Computed values

At the PET-MAD-S 1.6 (machine-learned potential) level, ordered Mg₀.₅Zn₀.₅O [R-3m, No. 166] shows a GH of 90.80 GPa, a modulus of elasticity (Hill average) of 231.2 GPa and an energy relative to the Pmm2 phase of -24.67 meV per atom. At the WC level, SiGe [P63/mmc] shows a D(E) averaged from about 0.2 eV below to about 0.2 eV above EF of 0.367 states/eV per atom and a ⟨vF⟩ of 11.02 10⁵ m/s. According to PET-OMAD-S (machine-learned potential), TiRuNi2Si8 [Cmmm] (at 12 GPa) has a V/N of 13.1 A^3/atom. At the DFT-r2SCAN level, CsK2CrF6 [Fm-3m] shows a maximum site-projected spin moment of 2.870 Bohr magnetons. According to PET-OMat-S+D3(BJ) (machine-learned potential), PSeS [C2/m, No. 12] (remark: without LO-TO splitting) has a maximum zone-center phonon frequency (no LO-TO splitting) of 489 cm⁻¹. According to DFT-r2SCAN, VReS₂Se₂ [P-6m2, No. 187] (remark: doubtful: the cells may be in different spin or electronic states, so their differences needn't come from the stated change) has a total magnetic moment per atom of 0.25 μ_B/atom. At the DFT-HSE06 level, ordered Al₀.₅In₀.₅N [C2/m, No. 12] shows a calculated Eg^dir of 3.145 eV. When Al0.5In0.5N (alloy, wurtzite, P63mc) is measured, the optical gap is 2.56 eV (film, sputtered on sapphire, degenerate n-type 10^20-10^21 cm-3, Burstein-Moss shifted). At the SevenNet-0+D3(BJ) (machine-learned potential) level, HfTe₅ [Cmcm, No. 63] (+1% biaxial strain in the (010) plane) shows a V/N of 31.9 A^3/atom. Experiment gives unstrained HfTe5 (Cmcm) a volume of 32.95 Å³/atom (diffraction). According to DFT-PBEsol, Nb2GeS [Imm2] has a cell parameter a of 3.285 Å, a b-axis length of 3.468 Å, a c lattice constant of 11.35 Å, a mass density of 7.458 g/cm3 and an average distance from each atom to its closest neighbor of 2.523 Å. At the PBE+D3(BJ) level, WSTe [R3m] shows a V/N of 20.2 A^3/atom. According to PW91, GaBP₂ [P-4m2, No. 115] (on the lattice of AlBP2) has a calculated Eg^dir of 0.812 eV. According to DFT-PBE, FePtNi₆ [P4/mmm, No. 123] has a D(E) averaged from about 0.2 eV below to about 0.2 eV above EF of 1.208 states/eV per atom, a spin polarization near EF of -62.98 % and a maximum site-projected spin moment of 2.821 Bohr magnetons. According to DFT (LDA), ZrPtSi [F-43m, No. 216] (-1.5% biaxial strain in the (001) plane) has a lowest zone-centre optic mode frequency (negative when imaginary) of 221.9 cm⁻¹. At the DFT-PBE level, Rb₅AuSb₂ [R-3m, No. 166] shows a me* of 0.18 mₑ. According to DFT-PBEsol, Ac₃Ge [P6₃/mmc, No. 194] has a V/N of 33.2 A^3/atom. At the PET-OMat-S (machine-learned potential) level, Zr4Nb2C3N3 [P-3m1] (+3.6% uniaxial strain along [11-20], other dimensions held) shows an E(ε) − E(0) of 20.38 meV per atom and a uniaxial stress (+ tensile, − compressive) of 14.34 GPa. At the rev-vdW-DF2 level, MnNiTe₂ [R3m, No. 160] shows an E_f of -0.11 eV/atom. According to DFT-PBEsol, cubic spinel CuRh₂O₄ (+1.5% uniaxial strain along [110]) (remark: doubtful) has an average lateral strain of -0.695 %. According to PBE+D3(BJ), ScVCl6 [P-31m] has a total magnetic moment per atom of 0.25 μ_B/atom. According to DFT-PBEsol, Y₂Ni₃PCl [R3m, No. 160] has a D(E) averaged from about 0.2 eV below to about 0.2 eV above EF of 0.458 states/eV per atom. At the DFT-PBE level, ZnSnCTe [I2₁2₁2₁, No. 24] shows a first-shell Sn bond distance (max.) of 2.227 Å. According to WC, VS₂ [P-3m1, No. 164] has a calculated band-gap energy of 0.00 eV. According to DFT (LDA), HfPdNi [Pnma, No. 62] (at 10 GPa) has a V/N of 14.1 A^3/atom. According to HSE06@PBE, LuGa₃O₆ [R3, No. 146] has a calculated Eg^dir of 4.432 eV.